Computed values

When NaP (sodium monophosphide) (space group No. 19) is calculated with r²SCAN+rVV10, the theoretical band gap is 1.19 eV.
When a (10-10)-oriented slab of Cu7Zn2 (~12 Å thick, outermost Cu replaced by Ni) is calculated with rev-vdW-DF2, the theoretical band gap is 0.00 eV.
When YZrAs(100) (space group No. 129) (8.1-Å-thick slab) is calculated with HSE06, the theoretical band gap is 0.00 eV.
When the (100) surface of Pt2AgGa2 (space group P4/mbm) (3.7 Å film) is calculated with r2SCAN, the theoretical band gap is 0.00 eV.
We ran HSE06 on Zr3Ti2NbSn2Pb (space group Amm2) and found that its theoretical band gap is 0.00 eV.
We ran HSE06 on Ti3Au5 (space group No. 123) and found that its theoretical band gap is 0.00 eV.
When ZnCdSn2Sb4 (space group No. 82) is calculated with PBEsol+D3, the theoretical band gap is 0.00 eV.
We ran PBEsol on RbAgI2(100) (space group No. 119) (9.0-Å-thick slab) and found that its theoretical band gap is 2.33 eV.
We ran HISS on the (010) surface of YWN3 (space group Pmc21) (5.9 Å film) and found that its theoretical band gap is 2.83 eV.
When MnIr5(010) (space group No. 65) (22.7-Å-thick slab) is calculated with HSE06, the theoretical band gap is 0.00 eV.
When the (100) surface of MgZn3O4 (space group I4/mmm) (4.3 Å film) is calculated with HISS, the theoretical band gap is 3.49 eV. Experimentally, Mg0.25Zn0.75O (alloy, wurtzite, P63mc) has a band gap of 3.8 eV (film, 300 K, optical absorption).
When a sheet of WMoS3Se (space group Pmc21) (3 layers) is calculated with rVV10, the theoretical band gap is 0.64 eV.
When the (100) surface of AlAsO4 (space group P21) (8.9 Å film) is calculated with AM05 (remark: doubtful: a missing or small moment may come from starting with too little spin, or none), the theoretical band gap is 0.00 eV.
We ran r2SCAN on ScZrNi2(110) (space group No. 225) (6.7-Å-thick slab) and found that its theoretical band gap is 0.00 eV.
When KHI2 (space group No. 140) is calculated with HSE06, the theoretical band gap is 4.69 eV.
We ran GAM on the (10-11) surface of FeNi6 (space group R-3) (12.3 Å film) and found that its theoretical band gap is 0.00 eV.
We ran PBEsol+DMFT on the (110) surface of Fe5Pt2PdNi2 (space group Pmmm) (4.3 Å film) and found that its theoretical band gap is 0.00 eV.
When NbW2Mo4 (space group No. 69) is calculated with vdW-DF-cx, the theoretical band gap is 0.00 eV.
We ran HSE06+D3 on a sheet of Ga2TeS (space group P-3m1) (2 layers) and found that its theoretical band gap is 1.56 eV.
When the (100) surface of AuSnBi2 (space group Pmmn) (3.9 Å film) is calculated with PBEsol+D3(BJ), the theoretical band gap is 0.00 eV.
We ran HSE06 on Sc2Pt2Ga3Al(010) (space group No. 8) (10.5-Å-thick slab) and found that its theoretical band gap is 0.00 eV.
We ran r2SCAN on PbSe2 (lead diselenide) (space group No. 140) (remark: doubtful: the gap is so narrow that the bands may be crossed or inverted) and found that its theoretical band gap is 0.05 eV.
When the (001) face of SrZrO3 (strontium zirconium oxide) (space group No. 15) (5.5-Å-thick slab) is calculated with HSE06, the theoretical band gap is 4.72 eV.
We ran WC on GaSn2Bi(110) (space group No. 122) (6.8-Å-thick slab) and found that its theoretical band gap is 0.00 eV.